First-principles data

| Compound | Space group | System | Theory | Remark | Theoretical bandgap energy [eV] | experimental value |
|---|---|---|---|---|---|---|
| AlB2N3 | Amm2 | at 3 GPa | HSE06@PBE | - | 4.7 | - |
| Ti₂AuCuSi₄ (titanium gold copper silicide) | P4̄m2 | at p = 10 GPa | DFT (r2SCAN) | - | 0.0 | - |
| BaAgAs | P63/mmc | - | PBE+D3 | doubtful: so small a gap may close between the k-points | 0.0 | - |
| N2 O3 Ti3 | Cmcm | in the Zr₃N₂O₃ lattice | optB88-vdW | - | 1.9 | - |
| Ga2 In2 Se3 Te1 | - | isolated sheet, biaxially strained in plane by +3% | HSE06@PBE | - | 1.7 | - |
| Li₈HfO₆ (lithium hafnium oxide) | R3̄ | (112̄0) plane strained biaxially by -2.4% | PBE0@PBE | - | 8.0 | - |
| Hf₂Nb₂CrN₅ (hafnium niobium chromium nitride) | I4/mmm | (001) plane strained biaxially by +1.2% | DFT (LDA) | - | 0.0 | - |
| TiSnS4 | P-3m1 | - | GW (G₀W₀@PBE) | - | 1.1 | - |
| Ca1 O2 S1 Ti1 | P4/mmm | - | MS2 | - | 1.2 | - |
| FeTe (iron telluride) | Cmcm | - | TPSS | - | 0.0 | - |
| fluorite-type SnO₂ | Fm3̄m | - | DFT (PBEsol) | doubtful: the gap is so narrow that the bands may be crossed or inverted | 0.1 | SnO2 (phase not stated): band gap = 3.6 eV (macroscopic bulk) |
| BaSnO3 | R32 | - | DFT (PBEsol) | - | 1.0 | BaSnO3 (perovskite, Pm-3m): band gap = 3.1 eV |
| ordered WS₁.₂₅Se₀.₇₅ | Cm | Cm site ordering, fraction of unlike pairs = 45% | GW (G₀W₀@PBE) | - | 1.2 | - |
| BaSe | Fm-3m | on the lattice of BaTe | DFT (r2SCAN) | - | 2.6 | unstrained BaSe (phase not stated): band gap = 3.42 eV (2 K, indirect, X-Γ) |
| ordered WS₁.₅Se₀.₅ | Cm | (100) plane strained biaxially by -1% | GFN1-xTB (tight binding) | - | 1.6 | - |
| SnTe (tin telluride) | Cmcm | -0.5% [100] uniaxial strain | rev-vdW-DF2 | - | 0.0 | unstrained SnTe (Fm-3m): band gap = 0.18 eV |
| cubic Ag₂O | - | - | hybrid DFT (HSE06) | - | 1.2 | band gap = 1.2 eV |
| SnO (tin oxide) | Pmn2₁ | - | hybrid DFT (HSE06) | - | 2.2 | SnO (P4/nmm): band gap = 0.7 eV |
| Mo4 S2 Se1 Te5 | P3m1 | uniaxial [112̄0] strain of +2%, laterally clamped | rev-vdW-DF2 | - | 0.0 | - |
| Br4 Na1 Sb1 | - | isolated sheet, in the AgSbBr₄ lattice | hybrid DFT (HSE06) | - | 2.8 | - |
| RbI (rubidium iodide) | Pm3̄m | in the KI lattice | GW (G₀W₀@PBEsol) | - | 5.7 | unstrained RbI (rocksalt, Fm-3m): band gap = 6.1 eV |
| Ag1 H2 Na1 O2 | Pma2 | (010) plane strained biaxially by +2.4% | HSE06@PBE | - | 2.7 | - |
| Fe-Co-Ni compound Fe₄CoNi₃ | I4/mmm | -1.5% [001] uniaxial strain | DFT (PBEsol) | - | 0.0 | - |
| ordered In₀.₅Ga₀.₅N | Cm | [100], [010] shear strain component = +3.6% | PBE0@PBE | - | 2.0 | In0.5Ga0.5N (alloy, wurtzite, P63mc): band gap = 1.75 eV (film, 295 K, optical absorption) |
| LaVO3 | R-3c | +1.5% shear strain between [11-20] and [1-100] | DFT (PBEsol) | - | 0.0 | unstrained LaVO3 (Pnma): optical gap = 1.0 eV (indirect absorption edge, approximate) |
| Cd1 S1 Se1 Zn1 | P3m1 | - | GW (G₀W₀@LDA) | - | 1.8 | Cd0.5Zn0.5S0.5Se0.5 (wurtzite, P63mc): band gap = 2.45 eV (film, 300 K, optical transmission) |
| Mg1 O3 Si1 | C2/m | (001) plane strained biaxially by +2% | PBE0@PBE | - | 7.0 | unstrained Mg1 O3 Si1 (enstatite, Pbca): band gap = 8.8 eV (300 K, normal-incidence specular reflectance) |
| Pb7S6Se | C2/m | - | DFT (r2SCAN) | - | 0.7 | - |
| Zr-Nb compound ZrNb | R3̄m | - | DFT (PBE) | - | 0.0 | - |
| YScAuGa | P-43m | +0.8% biaxial strain in the (001) plane | DFT (PBEsol) | - | 0.0 | - |
| LuScO₃ (lutetium scandium oxide) | P3m1 | - | hybrid DFT (HSE06) | - | 5.4 | - |
| InAlP2 | R3m | on the lattice of GaAlP2 | HSE06@PBE | - | 1.8 | Al0.5In0.5P (alloy, F-43m): smallest direct gap = 2.61 eV (film, 6e+17 carriers per cm³, p-type cladding layer in laser structure, photoreflectance) |